First-principles data

| Formula | Space group | Case | Method | Remark | Calculated minimum direct energy gap [eV] | experiment |
|---|---|---|---|---|---|---|
| GeH₂ (germylene) | P4₃2₁2, no. 96 | strained +3.38% in shear between [100] and [001] | HSE06@PBE | - | 1.986 | - |
| rock salt magnesium sulfide | - | - | GW (G0W0 from PBE) | - | 5.285 | - |
| 3C-silicon carbide | F4̄3m, no. 216 | - | B3PW91 | - | 6.192 | smallest direct gap = 6.0 eV (cubic, 300 K) |
| InN₅Sc₄ | Immm, no. 71 | - | GGA-PBE | - | 0.834 | - |
| CdHg₂S₅Zn₂ | Imm2, no. 44 | (010) plane strained biaxially by +1.5%, remaining dimensions unchanged | mBJ | - | 1.833 | - |
| InN₄Sc₃ | Pm3̄m, no. 221 | - | HSEsol | - | 1.741 | - |
| Hf₂O₁₅Pb₅Zr₃ | R3m, no. 160 | - | rSCAN | - | 3.480 | - |
| Cd2SSe | P3m1 | on the lattice of Hg2SSe | r²SCAN | - | 1.128 | - |
| GeI₄Mg | - | isolated sheet | HSE | - | 3.299 | - |
| BiCl₄Cu | C2/m, no. 12 | - | GGA-PBE | - | 0.686 | - |
| CdZnSn4O10 | Amm2 | -2% biaxial strain in the (010) plane | HSE06@PBE | - | 2.606 | - |
| Br₂Cl₂CuSc | Cm, no. 8 | - | PBEsol0 | - | 2.847 | - |
| Al₂O₆SrZr | P4/mmm, no. 123 | - | GW (G0W0 from PBE) | - | 3.847 | - |
| CeHfO₄ | C2/c, no. 15 | - | WC | - | 2.000 | - |
| GaInN₂ | P3m1, no. 156 | - | GW (G0W0 from PBE) | - | 1.103 | In0.5Ga0.5N (alloy, wurtzite, P63mc): band gap = 1.75 eV (film, 295 K, optical absorption) |
| BiHf₂KO₆ | Pmm2, no. 25 | +3% uniaxial strain parallel to [010] | r²SCAN | - | 3.745 | - |
| As₂S₆SnTl₂ | P3̄, no. 147 | +2.4% (0001) biaxial strain | r²SCAN | - | 1.066 | unstrained As2S6SnTl2 (P-3): band gap = 1.68 eV (powder, diffuse reflectance) |
| CuI₂Li | Pmn2₁, no. 31 | - | GGA-PBEsol | - | 1.957 | - |
| Mo₃S₆Se₂W | Cm, no. 8 | +4.5% (100) biaxial strain | GFN1-xTB (tight binding) | doubtful: it relaxed to a cell whose proportions differ from the given one's by over 8% | 0.874 | - |
| GaInO₃ | R3c, no. 161 | +3% (112̄0) biaxial strain | GGA-PBEsol | - | 1.128 | unstrained GaInO3 (β-Ga2O3 type, C2/m): band gap = 3.3 eV (approximate) |
| Ba₃NSb | P6₃/mmc, no. 194 | constrained to the LiBa₃N lattice | HSE | - | 1.157 | - |
| rock salt barium sulfide | - | - | PBE+D3(BJ) | - | 2.331 | smallest direct gap = 3.94 eV (NaCl type, single crystal, 2 K, direct gap at X point) |
| AlN₂Sc | P3̄m1, no. 164 | - | HSE | - | 2.519 | - |
| CdGeO₆SnZn | R3, no. 146 | - | HSE06@PBE | - | 3.332 | - |